Calculated properties

Crystal  Space group  Method  Remark  Result  experiment
Pb₂RbCl₅  P2₁/c, #14  HSEsol  -  a 8.911 angstrom; unit-cell parameter b 7.943 angstrom; lattice constant c 12.496 angstrom; β 90.14 deg  -
tetragonal thallium monoselenide  I4/mcm, #140  MS2  -  a 8.043 angstrom; lattice constant c 7.006 angstrom  a = 8.02, c = 7 Å (tetragonal, single crystal, X-ray diffraction)
CrB-type niobium monoboride  -  optB88-vdW  -  a 3.314 angstrom; unit-cell parameter b 8.764 angstrom; lattice constant c 3.171 angstrom  a = 3.296, b = 8.722, c = 3.165 Å (polycrystal, 295 K, powder X-ray diffraction, on the paper's own axes)
BiRbGeS₄  P2₁/c, #14  LDA  -  a 6.488 angstrom; unit-cell parameter b 6.632 angstrom; lattice constant c 17.401 angstrom; β 108.07 deg  -
ferrous aluminate (FeAl₂O₄)  Fd-3m, #227  r2SCAN0  -  a 8.098 angstrom  a = 8.15 Å (hercynite, spinel, 298 K, X-ray diffraction)
In  I4/mmm  optB86b-vdW  -  a 3.192 angstrom; lattice constant c 5.207 angstrom  a = 3.25, c = 4.95 Å (tetragonal)
skutterudite Ru₄PrP₁₂  -  LDA  -  a 7.986 angstrom  a = 8.052 Å (filled skutterudite)
tarapacaite (dipotassium chromate)  -  rVV10  -  a 7.632 angstrom; unit-cell parameter b 5.853 angstrom; lattice constant c 10.340 angstrom  a = 7.663, b = 5.922, c = 10.388 Å (diffraction, on the paper's own axes)
Ir3Ge7-type trimolybdenum heptaantimonide  -  r2SCAN+D4  -  a 9.587 angstrom  a = 9.591 Å (Ir3Ge7 type)
α-caesium chloride  Pm-3m, #221  BEEF-vdW  -  a 4.276 angstrom  a = 4.12 Å (CsCl type, from d-spacing of (100), powder X-ray diffraction)
Heusler GaVMn₂  -  r2SCAN+rVV10  -  a 6.023 angstrom  a = 5.905 Å (polycrystal, X-ray diffraction)
neodymium tetraboride (NdB₄)  P4/mbm, #127  r2SCAN-L  -  a 7.236 angstrom; lattice constant c 4.119 angstrom  a = 7.178, c = 4.1 Å (diffraction)
RhLa  Cmcm, #63  MS2  -  a 3.945 angstrom; unit-cell parameter b 11.225 angstrom; lattice constant c 4.146 angstrom  -
C15 Fe₂Gd  -  vdW-DF2  -  a 7.496 angstrom  a = 7.394 Å (MgCu2 type)
orthorhombic lanthanum scandium oxide  -  optB88-vdW  -  a 5.812 angstrom; unit-cell parameter b 8.104 angstrom; lattice constant c 5.686 angstrom  a = 5.794, b = 8.095, c = 5.678 Å (295 K, on the paper's own axes)
half-Heusler LiCdP  F-43m  RPBE  -  a 6.198 angstrom  a = 6.087 Å (experimental value quoted from Pearson's Handbook)
thorium oxide selenide (ThOSe)  P4/nmm, #129  vdW-DF3-opt2  -  a 4.023 angstrom; lattice constant c 7.042 angstrom  a = 4.038, c = 7.019 Å (PbFCl type, X-ray diffraction)
Re2O7  P212121  r2SCAN+D4  -  a 5.429 angstrom; unit-cell parameter b 12.428 angstrom; lattice constant c 15.127 angstrom  a = 5.448, b = 12.508, c = 15.196 Å (diffraction, on the paper's own axes)
GdCd4O(BO3)3  Cm  optB86b-vdW  -  a 7.948 angstrom; unit-cell parameter b 15.750 angstrom; lattice constant c 3.531 angstrom; β 99.89 deg  -
SnGa₄Ba₄Se₁₂  P-42₁c, #114  vdW-DF-cx  -  a 13.629 angstrom; lattice constant c 6.434 angstrom  a = 13.607, c = 6.51 Å (153 K, diffraction)
c-boron nitride  -  optB88-vdW  -  a 3.626 angstrom  a = 3.615 Å (cubic (fcc))
PbAg₇P₃S₁₂  P2₁/c, #14  vdW-DF2  it relaxed far from the starting structure  a 11.388 angstrom; unit-cell parameter b 10.343 angstrom; lattice constant c 22.326 angstrom; β 119.56 deg  -
ZrGeO4  I41/a  LDA  -  a 4.830 angstrom; lattice constant c 10.427 angstrom  a = 4.866, c = 10.55 Å
hexagonal vanadium diboride  -  B3LYP  -  a 2.985 angstrom; lattice constant c 3.036 angstrom  a = 2.998, c = 3.057 Å (AlB2 type)